Simulation summary

rock-salt strontium sulfide was studied in DFT (PBEsol), where its orientationally averaged effective hole mass (harmonic average) equals 0.502 m_0, its polycrystalline shear modulus in the Voigt-Reuss-Hill approximation equals 34.65 GPa, its VRH-averaged elastic modulus E equals 85.45 GPa, its second-order elastic constant C11 equals 122.9 GPa and its second-order elastic constant C12 equals 18.55 GPa.
rhombohedral InBPSb (R3m) (biaxial ε∥ = +3%, (0001) plane) was studied in r2SCAN+rVV10, where its orientationally averaged effective hole mass (harmonic average) equals 0.132 m_0, its total energy per atom referenced to zero strain equals 19.58 meV/atom and its ⟨σ∥⟩ (tension positive) equals 4.629 GPa.
Within DFT (PBEsol), cubic VInBa2O6 (Fm-3m) is found to have an orientationally averaged effective hole mass (harmonic average) of 1.226 m_0.
Within DFT (PBEsol), wurtzite boron phosphide (biaxial ε∥ = +0.8%, (11-20) plane) is found to have an orientationally averaged effective hole mass (harmonic average) of 0.362 m_0, a polycrystalline shear modulus in the Voigt-Reuss-Hill approximation of 160.7 GPa, a VRH-averaged elastic modulus E of 361.6 GPa, a total energy per atom referenced to zero strain of 2.038 meV/atom and a ⟨σ∥⟩ (tension positive) of 3.546 GPa. As measured, unstrained BP (F-43m) has a shear modulus of 136 GPa and a Young's modulus of 324 GPa.
Within DFT (PBEsol), tetragonal hafnium silicate (I41/amd) (12 GPa) (remark: doubtful) is found to have an orientationally averaged effective hole mass (harmonic average) of 2.153 m_0.
Within DFT (PBE), trigonal AlBNP (P3m1) (-0.5% [11-20] uniaxial strain) is found to have an orientationally averaged effective hole mass (harmonic average) of 0.395 m_0, a total energy per atom referenced to zero strain of 0.327 meV/atom and a uniaxial stress (tension positive) of -1.705 GPa.
orthorhombic BAlN2 (Pmc21) was studied in DFT (PBEsol) (remark: doubtful), where its orientationally averaged effective hole mass (harmonic average) equals 0.908 m_0.
Within PBE+D3(BJ), rock-salt sodium chloride (Fm-3m) (8 GPa) is found to have an orientationally averaged effective hole mass (harmonic average) of 1.078 m_0.
strontiofluorite (strontium fluoride) was studied in DFT (PBE) (remark: doubtful), where its orientationally averaged effective hole mass (harmonic average) equals 2.311 m_0.
cubic sodium bromide (Fm-3m) (keeping the NaCl lattice) was studied in PBEsol+D3, where its orientationally averaged effective hole mass (harmonic average) equals 0.794 m_0.
Within r2SCAN meta-GGA, zinc-blende silicon carbide (-1% [110] uniaxial strain) is found to have an orientationally averaged effective hole mass (harmonic average) of 0.483 m_0, a total energy per atom referenced to zero strain of 1.629 meV/atom and a uniaxial stress (tension positive) of -4.979 GPa. As measured, unstrained SiC (3C, F-43m) has a hole mass of 0.45 m_e.
Within DFT (PBEsol), zinc-blende beryllium sulfide (+0.8% [111] uniaxial strain) is found to have an orientationally averaged effective hole mass (harmonic average) of 0.463 m_0, a total energy per atom referenced to zero strain of 0.442 meV/atom and a uniaxial stress (tension positive) of 1.516 GPa.
Within r2SCAN meta-GGA, Mg3ZnO4 (Pm-3m) (-3% biaxial strain in the (001) plane, other dimensions held) (remark: doubtful) is found to have an orientationally averaged effective hole mass (harmonic average) of 0.864 m_0.
Within DFT (PBEsol), cubic gallium phosphide (4 GPa) is found to have an orientationally averaged effective hole mass (harmonic average) of 0.220 m_0, a polycrystalline shear modulus in the Voigt-Reuss-Hill approximation of 54.93 GPa, a VRH-averaged elastic modulus E of 139.8 GPa, a second-order elastic constant C11 of 152.3 GPa and a second-order elastic constant C12 of 77.50 GPa. Experiment gives GaP (F-43m) at ambient pressure a shear modulus of 56 GPa (polycrystal, 298 K) and a Young's modulus of 140 GPa. Experiment gives GaP (sphalerite, F-43m) at ambient pressure a hole mass of 0.67 m_e. Experiment gives GaP (zinc blende, F-43m) at ambient pressure a C12 of 62.03 GPa (300 K). Experiment gives GaP (zincblende, F-43m) a C11 of 141.2 GPa (single crystal, 300 K, n-type, 1-8e16 cm-3).
wurtzite cadmium telluride (P63mc) was studied in r2SCAN+D3(BJ), where its orientationally averaged effective hole mass (harmonic average) equals 0.250 m_0. Experimentally, CdTe (zincblende, F-43m) has a hole mass of 0.63 m_e (300 K).
Within AM05, NaN3 (R-3m) is found to have an orientationally averaged effective hole mass (harmonic average) of 2.380 m_0.
SrGaSiH (P3m1) (+2% biaxial strain in the (0001) plane) was studied in DFT (PBE), where its orientationally averaged effective hole mass (harmonic average) equals 0.516 m_0, its total energy per atom referenced to zero strain equals 6.670 meV/atom and its ⟨σ∥⟩ (tension positive) equals 2.905 GPa.
wurtzite ZnS (P63mc) was studied in DFT (PBEsol), where its orientationally averaged effective hole mass (harmonic average) equals 0.426 m_0, its polycrystalline shear modulus in the Voigt-Reuss-Hill approximation equals 33.78 GPa, its VRH-averaged elastic modulus E equals 88.65 GPa, its second-order elastic constant C11 equals 126.4 GPa and its second-order elastic constant C12 equals 59.89 GPa. Measurements on ZnS (P63mc) find a hole mass of 1.4 m_e (along c, top), a shear modulus of 33.3 GPa (single crystal), a Young's modulus of 87.3 GPa (single crystal), a C11 of 131.2 GPa and a C12 of 59 GPa (single crystal, ultrasonic).
Within DFT (PBE), α-germanium telluride is found to have an orientationally averaged effective hole mass (harmonic average) of 0.126 m_0. In experiments on GeTe (R3m), the hole mass is 0.3 m_e (2e+20 carriers per cm³, density-of-states).
orthorhombic B3N2P (Imm2) was studied in r2SCAN meta-GGA (remark: doubtful), where its orientationally averaged effective hole mass (harmonic average) equals 0.374 m_0.
Within TPSS, cubic indium phosphide (F-43m) is found to have an orientationally averaged effective hole mass (harmonic average) of 0.117 m_0. In experiments on it, the hole mass is 0.64 m_e (weighted average).
cubic rubidium sulfide (+2.25% strain along the [001] axis, no transverse cell relaxation) was studied in DFT (PBE) (remark: doubtful), where its orientationally averaged effective hole mass (harmonic average) equals 2.740 m_0.
Within GLLB-SC, ScAlN2 (R-3m) (-0.8% biaxial strain in the (0001) plane) is found to have an orientationally averaged effective hole mass (harmonic average) of 0.632 m_0.
rhombohedral CsO3Cl (R3m) (keeping the RbO3Cl lattice) was studied in DFT (PBEsol), where its orientationally averaged effective hole mass (harmonic average) equals 1.846 m_0.